Calculated properties

Crystal, Space group, System, experiment, Method, Remark, Result
monoclinic AuAsSe, #11, under 1.5 GPa pressure, -, DFT (r2SCAN), doubtful, mean density of states in a window of roughly ±0.2 eV centred on EF 0.408 states/eV per atom
rock-salt ScN, Fm-3m, +0.75% biaxial strain in the (110) plane, -, TPSS, -, mean density of states in a window of roughly ±0.2 eV centred on EF 0.021 states/eV per atom
tetragonal NbSi3C2Ge2, #115, -, -, DFT-PBEsol, doubtful, mean density of states in a window of roughly ±0.2 eV centred on EF 0.321 states/eV per atom
tetragonal Pb3RhBa, #107, -, -, DFT (LDA), -, mean density of states in a window of roughly ±0.2 eV centred on EF 0.457 states/eV per atom
cubic GaRh3, #225, -, -, DFT-PBEsol, -, mean density of states in a window of roughly ±0.2 eV centred on EF 1.710 states/eV per atom; Fermi-surface average of vF 1.639 10⁵ m/s; spin polarization ratio near the Fermi energy -29.51 %; maximum atom-resolved spin moment 0.420 μB
rhombohedral Sb3Te4, #166, -, -, HSE06+D3(BJ), -, mean density of states in a window of roughly ±0.2 eV centred on EF 0.398 states/eV per atom
orthorhombic Co2FeTi2, #71, -2% uniaxial deformation along [001], -, DFT-PBEsol, -, mean density of states in a window of roughly ±0.2 eV centred on EF 1.190 states/eV per atom; spin polarization ratio near the Fermi energy -19.63 %; maximum atom-resolved spin moment 1.386 μB; strain energy Es 2.266 meV per atom; longitudinal stress in uniaxial tension (+) or compression (−) -2.819 GPa
tetragonal Au6PdMg, #139, -1.6% (001) biaxial strain, -, BLYP, -, mean density of states in a window of roughly ±0.2 eV centred on EF 0.284 states/eV per atom
Cu2AsCl, P3m1, -, -, DFT-PBEsol, -, mean density of states in a window of roughly ±0.2 eV centred on EF 0.386 states/eV per atom; Fermi-surface average of vF 4.838 10⁵ m/s
tetragonal Pd7CoSi2, #139, -, -, MS0, doubtful, mean density of states in a window of roughly ±0.2 eV centred on EF 0.310 states/eV per atom; spin polarization ratio near the Fermi energy -9.94 %
Al2Ti5C3 MAX phase, -, -, -, MS-PBEl, -, mean density of states in a window of roughly ±0.2 eV centred on EF 0.321 states/eV per atom
tetragonal Ga2NiRh2MnTi2, #115, -, -, DFT (r2SCAN), -, mean density of states in a window of roughly ±0.2 eV centred on EF 0.379 states/eV per atom; Voigt–Reuss–Hill shear modulus 88.31 GPa; E_Hill 231.8 GPa; second-order elastic constant C11 339.9 GPa; second-order elastic constant C12 113.8 GPa; second-order elastic constant C13 166.0 GPa
orthorhombic PtNi, #51, under 3 GPa pressure, "Ni0.5Pt0.5 (alloy, Fm-3m) at ambient pressure: ordered moment 0.28 μB (for Ni, magnetic diffuse neutron scattering)", DFT-PBEsol, -, mean density of states in a window of roughly ±0.2 eV centred on EF 1.629 states/eV per atom; Fermi-surface average of vF 2.363 10⁵ m/s; spin polarization ratio near the Fermi energy -48.76 %; maximum atom-resolved spin moment 0.657 μB
hexagonal AlPt2, #194, -, -, HLE17, -, mean density of states in a window of roughly ±0.2 eV centred on EF 0.225 states/eV per atom
ReMo2WS8, -, "sheet, uniaxial Δa/a0 = +1%, with a the shortest lattice vector", -, DFT-PBEsol, -, "mean density of states in a window of roughly ±0.2 eV centred on EF 0.553 states/eV per atom; strain energy Es 0.173 meV per atom; σ2D (uniaxial, tensile positive) 0.370 N/m"
cubic SnPt4Sr, #216, -, -, hybrid DFT (HSE06), -, mean density of states in a window of roughly ±0.2 eV centred on EF 0.445 states/eV per atom
ReMoS2Se2, R3m, -, -, rev-vdW-DF2, -, mean density of states in a window of roughly ±0.2 eV centred on EF 0.561 states/eV per atom
orthorhombic Rh2Ni2WNb, #44, -, -, hybrid DFT (HSE06), -, mean density of states in a window of roughly ±0.2 eV centred on EF 0.805 states/eV per atom
rhombohedral NiCoW2Nb4, #166, -, -, DFT (LDA), -, mean density of states in a window of roughly ±0.2 eV centred on EF 0.913 states/eV per atom; spin polarization ratio near the Fermi energy 13.48 %; maximum atom-resolved spin moment 0.659 μB
tetragonal Ag3Ti4, #139, -, -, DFT (r2SCAN), -, mean density of states in a window of roughly ±0.2 eV centred on EF 0.521 states/eV per atom
cubic FeMo3, #223, in the unit cell of V3Fe, -, AM05, doubtful, mean density of states in a window of roughly ±0.2 eV centred on EF 1.273 states/eV per atom
hexagonal zirconium monophosphide, #194, -, -, LDA+U, -, mean density of states in a window of roughly ±0.2 eV centred on EF 0.569 states/eV per atom; Fermi-surface average of vF 4.380 10⁵ m/s
VNbCo6, P-6m2, on the lattice of VCrCo6, -, WC, -, mean density of states in a window of roughly ±0.2 eV centred on EF 0.804 states/eV per atom
PdCo2Pt5Ni2, P2/m, -, -, hybrid DFT (HSE06), -, mean density of states in a window of roughly ±0.2 eV centred on EF 0.283 states/eV per atom; spin polarization ratio near the Fermi energy -6.07 %; maximum atom-resolved spin moment 2.469 μB